DFT results

* TaNbN (P4/nmm): LAK cell volume per atom 13.5 Å^3/atom
* calcium pyrotantalate (P21): r2SCAN cell volume per atom 12.8 Å^3/atom [expt.: Ca2Ta2O7 (Fd-3m): volume = 12.67 Å³/atom (diffraction)]
* C3H5NO2 (P-1): rVV10 cell volume per atom 8.2 Å^3/atom
* Ag4Cu3 (I4/mmm): HSE06 cell volume per atom 15.3 Å^3/atom
* TaCu2Al (P63/mmc): PBEsol cell volume per atom 13.9 Å^3/atom
* HfZr2Cu (P4/mmm): PET-OMat-S (machine-learned potential) cell volume per atom 20.0 Å^3/atom
* MgLaNi2As2 (P-3m1): PBEsol cell volume per atom 16.9 Å^3/atom
* Pd2CuIn (P4/mmm), -1% biaxial strain in the (110) plane: PBEsol cell volume per atom 14.8 Å^3/atom
* AuCuCoSn (Ama2): PET-OMat-S (machine-learned potential) cell volume per atom 15.4 Å^3/atom
* Ca2Cu2AsSb (Ama2): PBEsol cell volume per atom 20.9 Å^3/atom
* LiNbIrAl (P42/mmc): PET-OMat-S (machine-learned potential) cell volume per atom 14.9 Å^3/atom
* Ta2MnSe4 (C2/m), spins parallel: PBEsol cell volume per atom 19.2 Å^3/atom
* MnRhNiIn (Pmmm): r2SCAN cell volume per atom 14.6 Å^3/atom
* δ-Sb2Te, -1.5% uniaxial strain along [11-20]: r²SCAN+D3(BJ) cell volume per atom 31.6 Å^3/atom
* PdAg (Pmmn): MS1 cell volume per atom 15.7 Å^3/atom
* RuB (P-6m2), at 4.5 GPa: PET-MAD-S 1.6 (machine-learned potential) cell volume per atom 9.9 Å^3/atom
* Ca4RuO6 (R-3c), -1.6% uniaxial strain along [0001]: MACE-MPA-0 (machine-learned potential) cell volume per atom 13.0 Å^3/atom
* TiCo7 (Fm-3m): PBEsol cell volume per atom 10.7 Å^3/atom
* Ba2SrHf3O9 (P4/mmm): r2SCAN cell volume per atom 14.2 Å^3/atom
* FeIr4Ni2Pd (Pm): PBEsol cell volume per atom 13.0 Å^3/atom
* yttrium monoselenide (P63mc): BLYP (remark: doubtful: it relaxed to a cell whose proportions differ from the given one's by over 8%) cell volume per atom 34.4 Å^3/atom [expt.: YSe (Fm-3m): volume = 23.76 Å³/atom (diffraction)]
* TiIrCuIn (F-43m): PBEsol cell volume per atom 15.3 Å^3/atom
* Ge5SSe3Te (R3m), at 4 GPa: SevenNet-l3i5 (machine-learned potential) cell volume per atom 21.9 Å^3/atom
* CsIn5S8 (C2/m): PBEsol cell volume per atom 23.7 Å^3/atom
* Fe5Co3NiPd (Cm): PBEsol cell volume per atom 11.5 Å^3/atom
* MnPd2Li (Fm-3m): r2SCAN cell volume per atom 14.3 Å^3/atom
* GaAlBi2 (Pmm2), -1.5% biaxial strain in the (001) plane: PBEsol cell volume per atom 31.4 Å^3/atom
* Hf2NbVN4 (P-1), P-1 order with 80% unlike pairs: r2SCAN cell volume per atom 10.9 Å^3/atom
* A15 V3Pb (Pm-3n): PET-OMat-S (machine-learned potential) cell volume per atom 15.9 Å^3/atom [expt.: volume = 15.04 Å³/atom (diffraction)]
* Sb2S2Se (Immm): LDA cell volume per atom 26.4 Å^3/atom
* Cd4ZnSe3STe (C2), Imm2 order with 40% unlike pairs: r2SCAN cell volume per atom 28.0 Å^3/atom
* C3Te8 (P-1), at 1 GPa: rVV10 cell volume per atom 28.6 Å^3/atom